Computed values

* LaZn<sub>3</sub>As<sub>3</sub> (C2/m): DFT-r2SCAN V/N 22 Å³ per atom [observed: LaZn3As3 (Pnma): volume = 21.41 Å³/atom (296 K, diffraction)]
* FeCo<sub>3</sub>Si<sub>4</sub> (R3): DFT-r2SCAN V/N 11 Å³ per atom
* AuTaO4 (Cmmm): DFT-r2SCAN V/N 14 Å³ per atom
* GeSi<sub>4</sub>H<sub>2</sub>Br (C2/m): r2SCAN+rVV10 V/N 21 Å³ per atom
* Li8GeO6 (P63cm): DFT-r2SCAN V/N 9 Å³ per atom [observed: volume = 9.37 Å³/atom (diffraction)]
* Cr<sub>12</sub>Ge<sub>6</sub>O<sub>27</sub>Cl<sub>4</sub>F<sub>2</sub> (C2): r2SCAN+U+rVV10 V/N 15 Å³ per atom
* Cu2Nb8O21 (C2/m): DFT-r2SCAN V/N 11 Å³ per atom [observed: volume = 10.94 Å³/atom (223 K, diffraction)]
* PbLaBi10OSe8 (Cm): r2SCAN+rVV10 V/N 30 Å³ per atom
* ScHf3Ni12 (Im-3m): DFT-r2SCAN V/N 13 Å³ per atom
* RbAu (Cmcm): optB86b-vdW V/N 35 Å³ per atom [observed: RbAu (Pm-3m): volume = 34.41 Å³/atom (293 K, diffraction)]
* Co2O3 (C2/m): r2SCAN+U+rVV10 V/N 10 Å³ per atom
* Ca<sub>2</sub>Al<sub>6</sub>O<sub>11</sub> (Pnnm): DFT-r2SCAN V/N 11 Å³ per atom
* layered LiCoO2: DFT-r2SCAN V/N 8 Å³ per atom [observed: volume = 8.06 Å³/atom (diffraction)]
* LiSr<sub>4</sub>B<sub>3</sub>N<sub>6</sub> (Im-3m): DFT-r2SCAN V/N 15 Å³ per atom [observed: volume = 14.80 Å³/atom (diffraction)]
* ordered Sn<sub>0.5</sub>Ge<sub>0.5</sub>S<sub>2</sub> (Pban): r2SCAN+rVV10 V/N 24 Å³ per atom
* AcNbO<sub>4</sub> (I4<sub>1</sub>/a): DFT-r2SCAN V/N 15 Å³ per atom
* BaCd3S4 (P2/c): DFT-r2SCAN V/N 28 Å³ per atom
* ZnO (P3m1): DFT-HSE06 V/N 12 Å³ per atom [observed: ZnO (P63mc): volume = 11.80 Å³/atom (diffraction)]
* Mg<sub>2</sub>TiSnO<sub>6</sub> (R-3): DFT-r2SCAN V/N 11 Å³ per atom
* Cu<sub>4</sub>Au<sub>4</sub>Te (P4/nmm): DFT-r2SCAN V/N 16 Å³ per atom
* Sm2HfN3 (P-3m1): DFT-r2SCAN V/N 14 Å³ per atom
* ZrGeTe (P4/nmm), ISPIN = 1: DFT-r2SCAN V/N 24 Å³ per atom [observed: ZrGeTe (P4/nmm): volume = 21.42 Å³/atom (diffraction)]
* Gd3LuPa4O16 (P-4m2): DFT-r2SCAN V/N 13 Å³ per atom
* CaY<sub>2</sub>O<sub>4</sub> (Cmcm): DFT-PBEsol V/N 14 Å³ per atom